Simulation summary

| formula | space group | case | lab value | theory | result |
|---|---|---|---|---|---|
| thortveitite (Sc₂Si₂O₇) | C2/m, monoclinic | - | volume = 11.47 Å³/atom (diffraction) | MACE-MPA-0 (machine-learned potential) | volume 11.9 A^3/atom |
| 6H-ZnSe | - | Li-on-Zn substitution (site 1 of 3), 1 in 18 | - | PET-OMat-S (machine-learned potential) | substitution energy E_sub -0.28 eV |